At the LDA level, titanium nitride (at 9 GPa) shows an atomic volume of 8.8 Å3/atom. Experimentally, TiN (Fm-3m) at ambient pressure has a volume of 9.51 Å³/atom (diffraction).

According to GFN1-xTB (tight binding), wurtzite indium phosphide (#186) has an atomic volume of 26.7 Å3/atom. In experiments on InP (F-43m), the volume is 25.03 Å³/atom (diffraction).

At the PBE+D3(BJ)-ATM level, alpha-sodium hydroxide (#63) shows an atomic volume of 10.4 Å3/atom. In the lab, NaOH (P21/m) shows a volume of 10.98 Å³/atom (diffraction).

According to MACE-MPA-0 (machine-learned potential), MnNiB₂P₂ (#6) has an atomic volume of 10.5 Å3/atom.

At the PET-OMat-S (machine-learned potential) level, Ni6GeSi (P4/mmm) (+1% uniaxial strain along [001]) shows an atomic volume of 11.1 Å3/atom.

According to PBE, Mn3Ir2Al3 (P-6m2) (-2% uniaxial strain along [0001]) has an atomic volume of 15.0 Å3/atom.

At the MACE-MPA-0 (machine-learned potential) level, Zr₃Si₃N₈ (#146) shows an atomic volume of 11.9 Å3/atom.

According to rev-vdW-DF2, rock-salt VC (Fm-3m) has an atomic volume of 8.9 Å3/atom. As measured, VC (Fm-3m) has a volume of 9.14 Å³/atom (diffraction).

At the PET-OMat-S (machine-learned potential) level, MoNb₂N₃ (#164) shows an atomic volume of 10.7 Å3/atom.

According to PET-OMAD-S (machine-learned potential), K₂AgGaH₆ (#225) (at 3 GPa) has an atomic volume of 11.0 Å3/atom.

According to PBEsol, NbWTi2O8 (P2/m) (+2% biaxial strain in the (010) plane) has an atomic volume of 11.1 Å3/atom.

According to PBE, indium tantalate (#115) has an atomic volume of 11.6 Å3/atom. Experimentally, InTaO4 (P2/c) has a volume of 11.98 Å³/atom (diffraction).